DFT results

Task: estimate the SCAN result for cubic CuLi2Sb (Fm-3m, #225) (with the lattice vectors of NaLi2Sb).
Answer: net magnetic moment 0.00 μB per atom

Task: estimate the DFT (PBEsol) result for orthorhombic Fe3NiB4 (Pmn2_1, #31) (+1.5% biaxial strain parallel to (100)).
Answer: net magnetic moment 0.31 μB per atom

Task: estimate the PBE+U result for orthorhombic AgCuFeO2 (Pnma, #62).
Answer: net magnetic moment 0.00 μB per atom

Task: estimate the DFT (PBE) result for rhombohedral V2Ag4GaSi (R-3m, #166).
Answer: net magnetic moment 0.59 μB per atom

Q: What does DFT (r2SCAN) give for Fe13Mn3 (P4/mmm)?
A: The net magnetic moment is 2.57 μB per atom.

Task: estimate the DFT (r2SCAN) result for orthorhombic CoPtPdNi (Pmmm, #47).
Answer: net magnetic moment 0.97 μB per atom

Q: What does DFT (PBEsol) give for PtNi2 (P2/m)?
A: The net magnetic moment is 0.53 μB per atom.

Q: What does DFT (PBEsol) give for cubic Pt3Fe (Pm-3m, #221) (with the lattice vectors of Ni3Fe)?
A: The net magnetic moment is 0.79 μB per atom.
As measured, unstrained Fe0.25Pt0.75 (alloy, Fm-3m) has a saturation moment per atom of 0.94 μB (4.2 K, magnetization).

Q: What does DFT (PBE) give for cubic Eu3CoO4 (Pm-3m, #221)?
A: The net magnetic moment is 2.76 μB per atom.

Q: What does DFT (PBE) give for Zr4Mo5Fe3 (C2/m) (+1% uniaxial strain along [010])?
A: The net magnetic moment is 0.34 μB per atom.

Task: estimate the DFT (r2SCAN) result for Y3TiO6 (P-62m).
Answer: net magnetic moment 0.09 μB per atom

Q: What does PBE+U give for CrS2BiO8 (Aem2)?
A: The net magnetic moment is 0.08 μB per atom.

Task: estimate the DFT-LDA result for monoclinic ZrTi2VS8 (P2/m, #10).
Answer: net magnetic moment 0.05 μB per atom

Task: estimate the DFT (PBE) result for MnFeCo3Ni3 (P4mm).
Answer: net magnetic moment 1.52 μB per atom

Task: estimate the DFT (r2SCAN) result for Ag2MnNiF7 (Imma).
Answer: net magnetic moment 0.55 μB per atom

Q: What does PBEsol+U give for fluorite PrO2 (Fm-3m, #225) (at p = 4 GPa)?
A: The net magnetic moment is 0.33 μB per atom.

Task: estimate the DFT (r2SCAN) result for tetragonal Li2FeTe2 (P-4m2, #115) (antiferromagnetic order between adjacent (100) planes).
Answer: net magnetic moment 0.00 μB per atom

Q: What does DFT (PBEsol) give for orthorhombic Co2TiAg (Pmm2, #25)?
A: The net magnetic moment is 0.30 μB per atom.

Task: estimate the DFT (r2SCAN) result for CoAgAl2 (P4/mmm) (-3.6% biaxial strain in the (001) plane).
Answer: net magnetic moment 0.12 μB per atom

Q: What does PW91 give for Cr3GaP (Pm-3m)?
A: The net magnetic moment is 1.22 μB per atom.

Q: What does PBE+D3(BJ) give for trigonal V2Pt3SSe9 (P3m1, #156) (shear strain of +2.25% between the [0001] and [1-100] directions)?
A: The net magnetic moment is 0.17 μB per atom.

Task: estimate the DFT (PBEsol) result for MnAl2O4 spinel (Fd-3m).
Answer: net magnetic moment 0.00 μB per atom

Q: What does DFT (PBE) give for Cs2RuCl6 (Fm-3m) (+1.5% uniaxial strain along [001])?
A: The net magnetic moment is 0.22 μB per atom.

Q: What does PBE+U give for hexagonal Mg4FeAlO7 (P6_3/mmc, #194)?
A: The net magnetic moment is 0.39 μB per atom.